Computed values

We ran GGA-PBE on the monoclinic HfZrN2 (010) surface (C2/m, monoclinic) (d_slab = 4.8 Å) and found that its work function φ is 3.71 eV. We ran rev-vdW-DF2 on a 2D form of 4H-niobium diselenide (layer number N = 1) and found that its work function φ is 5.74 eV. In the lab, NbSe2 (P63/mmc) shows a work function of 5.9 eV.